Simulation summary

At the DFT-LDA level, (Zn, Si) co-doped layered hexagonal AlN with 8.33% Zn and 8.33% Si on the cation sites, layers held flat (zero pressure, one Al40Zn4Si4N48 SQS) (remark: not checked against measurements) shows a unit-cell parameter a of 3.269 Å and a c-axis lattice constant of 4.142 Å. According to DFT-LDA, Sn-doped polar orthorhombic HfO2 (Pca2₁) with Sn on 18.8% of cation sites (zero pressure, one Hf26Sn6O64 SQS) (remark: not checked against measurements) has a unit-cell parameter a of 5.197 Å, a b-axis length of 4.975 Å and a c-axis lattice constant of 5.009 Å. According to r2SCAN meta-GGA, wurtzite GaN with Dy on 8.33% of the cation sites (stress-free, one quasi-random Ga44Dy4N48 cell) (remark: not checked against measurements) has a unit-cell parameter a of 3.239 Å and a c-axis lattice constant of 5.225 Å. At the r2SCAN meta-GGA level, YMgCu4 in F-43m shows an a-axis lattice constant of 7.168 Å. According to r²SCAN+rVV10, Al,Nb-codoped polar orthorhombic HfO2 (Pca2₁) with 12.5% Al and 12.5% Nb on the cation sites (zero pressure, one Hf24Al4Nb4O64 SQS) (remark: not checked against measurements) has a unit-cell parameter a of 5.280 Å, a b-axis length of 4.939 Å and a c-axis lattice constant of 5.010 Å. According to r2SCAN meta-GGA, AlN (wurtzite), Y content 33.3% of cation sites ((0001) film, in-plane biaxial strain +3%, a single quasi-random Al32Y16N48 configuration) (remark: not checked against measurements) has a unit-cell parameter a of 3.451 Å and a c-axis lattice constant of 5.020 Å. At the r2SCAN meta-GGA level, B19 WIr in Pmma shows an a-axis lattice constant of 4.457 Å, a b-axis length of 2.7667 Å and a c lattice constant of 4.8272 Å. As measured, it has a = 4.452, b = 2.76, c = 4.811 Å (on the paper's own axes). At the DFT (PBEsol) level, Al0.67Sc0.33N (wurtzite), Gd content 4.17% of cation sites (zero pressure, one Al30Sc16Gd2N48 SQS) (remark: not checked against measurements) shows a unit-cell parameter a of 3.303 Å and a c-axis lattice constant of 4.984 Å. According to DFT-LDA, GaN (wurtzite), Sb content 4.17% of cation sites (zero pressure, one Ga46Sb2N48 SQS) (remark: not checked against measurements) has a unit-cell parameter a of 3.169 Å and a c-axis lattice constant of 5.185 Å. According to DFT-LDA, Ge-doped polar orthorhombic Hf0.5Zr0.5O2 (Pca2₁) with Ge on 6.25% of cation sites ((001) film, in-plane biaxial strain -2%, a single quasi-random Hf15Zr15Ge2O64 configuration) (remark: not checked against measurements) has a unit-cell parameter a of 5.110 Å, a b-axis length of 4.877 Å and a c-axis lattice constant of 5.072 Å. According to DFT (PBEsol), perovskite-structured BaZrO3 ((001) film, -1% epitaxial strain, I4/mcm structure, pseudocubic cell with a ≤ b) (remark: not checked against measurements) has a cell parameter a of 4.136 Å, a cell length b of 4.136 Å, a c lattice parameter of 4.213 Å, a formula unit volume Vfu of 72.07 Å3 and a mean octahedron–anion–octahedron bond angle of 171.1 degrees. According to DFT (PBEsol), layered hexagonal (held flat) AlN with In on 16.7% of the cation sites (clamped to the wurtzite phase's (0001) plane at +1% biaxial strain, one quasi-random Al40In8N48 cell) (remark: not checked against measurements) has a unit-cell parameter a of 3.211 Å and a c-axis lattice constant of 4.588 Å.